Q: What does WC give for matlockite (PbFCl) (P4/nmm) (-3% biaxial strain in the (001) plane)?
A: The average electron effective mass is 0.47 m0.

Task: estimate the PET-MAD-S 1.6 (machine-learned potential) result for Sn₃GeSi₆ (R3m, no. 160).
Answer: elastic tensor component C44 33.04 GPa

Task: estimate the rSCAN result for Sn₂Ge₃Si₇ (P3m1, no. 156).
Answer: atomic volume 23.0 Å³ per atom

Task: estimate the DFT (PBE) result for Mn2SeTe (R3m) (spins alternating (10-10) planes) (remark: doubtful: it includes the strain energy of another functional's geometry).
Answer: energy relative to the FM-initialized state -217.3 meV per Mn atom

Task: estimate the hybrid DFT (HSE06) result for CuBr (P6₃mc, no. 186) (cell parameters taken from CuCl).
Answer: calculated Eg 2.41 eV
In experiments on unstrained CuBr (F-43m), the band gap is 2.94 eV (298 K).

Q: What does DFT (PBEsol) give for Sn₂Ge₃Se₅ (C2/m, no. 12) (+1% (001) biaxial strain)?
A: The d_max from Sn to its first coordination shell is 2.973 Å and the out-of-plane strain normal to (001) is -0.674 %.

Q: What does DFT (PBEsol) give for ZrSi₅N₈ (R3̄m, no. 166)?
A: The elastic tensor component C13 is 120.2 GPa, the elastic tensor component C33 is 501.2 GPa, the elastic tensor component C44 is 171.6 GPa, the polycrystalline Poisson's ratio ν (Hill average) is 0.216, the longitudinal wave velocity of the polycrystalline aggregate is 10.68 km s⁻¹ and the vt (polycrystal) is 6.429 km s⁻¹.

Task: estimate the GW (G0W0@PBE) result for In₂PAs (P4̄m2, no. 115).
Answer: calculated Eg 0.60 eV

Task: estimate the PBE0 result for SrCa2F6 (I4/mmm) (-2% biaxial strain in the (001) plane).
Answer: calculated lowest direct bandgap 9.927 eV

Task: estimate the DFT (PBE) result for hexagonal FeTe (P63/mmc) (+1% uniaxial strain along [0001]).
Answer: magnetization M 0.75 Bohr magnetons per atom

Q: What does DFT (PBEsol) give for Ru₄GeSi₃ (R3, no. 146)?
A: The atomic volume is 13.2 Å³ per atom.

Q: What does PBE+D3(BJ) give for Si₂CGe (Pm, no. 6) (+2.4% strain applied along the [001] axis)?
A: The DOS near EF (about ±0.2 eV) is 0.122 states/eV per atom.

Q: What does DFT (PBEsol) give for HfTiO4 (Pmc21)?
A: The atomic volume is 18.3 Å³ per atom.

Q: What does PBE+rVV10L give for a two-dimensional crystal of Bi₂Te₂Se (-0.75% in-plane biaxial strain)?
A: The calculated Eg is 0.90 eV.

Q: What does DFT (PBE) give for GeSi₂N₄ (R3m, no. 160) (+2.4% strain along [11̄00], no Poisson relaxation) (remark: doubtful)?
A: The strain energy is 8.690 meV atom⁻¹.

Task: estimate the PBE+D3(BJ) result for 2H-WSe₂ (at 6 GPa).
Answer: lowest zone-centre optic mode frequency (negative when imaginary) 39.96 cm^-1 and relative permittivity εr (electronic contribution, averaged over directions) 14.51

Q: What does DFT (LDA) give for α-GeTe?
A: The calculated lowest direct bandgap is 0.481 eV.

Q: What does DFT (PBE) give for NiCuAl4 (P4/mmm) (on the lattice of PtCuAl4)?
A: The DOS near EF (about ±0.2 eV) is 0.362 states/eV per atom.

Task: estimate the DFT (LDA) result for W3Al (Immm).
Answer: DOS near EF (about ±0.2 eV) 0.681 states/eV per atom and avg. Fermi velocity vF 3.969 10⁵ m/s

Task: estimate the DFT (LDA) result for Sb2Se3 (Pnma) (remark: doubtful).
Answer: average electron effective mass 0.16 m0
When it is measured, the electron mass is 2.2 m_e.

Task: estimate the PBE+D3(BJ) result for Hg6Si2O7 (C2/m) (-1.6% uniaxial strain along [100]).
Answer: average electron effective mass 0.69 m0

Task: estimate the DFT (PBEsol) result for Ba₈P₄OH₂ (I4/mmm, no. 139).
Answer: enthalpy of formation -1.13 eV atom⁻¹

Q: What does GFN1-xTB (tight binding) give for TiS2 (P-3m1) (remark: doubtful: it relaxed to a cell whose proportions differ from the given one's by over 8%)?
A: The DOS near EF (about ±0.2 eV) is 0.357 states/eV per atom and the avg. Fermi velocity vF is 1.020 10⁵ m/s.

Q: What does DFT (PBEsol) give for CrW3CN3 (P3m1)?
A: The enthalpy of formation is -0.36 eV atom⁻¹.

Task: estimate the DFT (LDA) result for Pt₂CoSi₆ (I4/mmm, no. 139).
Answer: DOS near EF (about ±0.2 eV) 0.168 states/eV per atom

Task: estimate the PBE+D3(BJ) result for 1T-PtSe₂ (at 3 GPa).
Answer: lowest zone-centre optic mode frequency (negative when imaginary) 163.3 cm^-1

Task: estimate the GFN1-xTB (tight binding) result for W₃NbS₈ (Pmm2, no. 25) (-1.2% strain applied along the [001] axis).
Answer: atomic volume 16.7 Å³ per atom

Q: What does PBE+D3 give for tetragonal ZnF₂ (-3% strain applied along the [001] axis)?
A: The average electron effective mass is 0.44 m0.

Q: What does AM05 give for half-Heusler SnPtTi (+1.5% (001) biaxial strain)?
A: The calculated Eg is 0.72 eV.

Task: estimate the DFT (PBEsol) result for alpha-cristobalite SiO2 (P41212) (+3% biaxial strain in the (110) plane, other dimensions held).
Answer: calculated lowest direct bandgap 6.137 eV
In experiments on unstrained SiO2 (P42/mnm), the optical gap is 8.75 eV (single crystal, 290 K, optical absorption threshold).

Task: estimate the PET-OMAD-S+D3(BJ) (machine-learned potential) result for a two-dimensional crystal of Hf₃S₅Se (remark: without LO-TO splitting).
Answer: highest Γ-point phonon frequency 317 cm^-1

Q: What does DFT (PBEsol) give for MgLa₃ (Pm3̄m, no. 221)?
A: The enthalpy of formation is -0.02 eV atom⁻¹.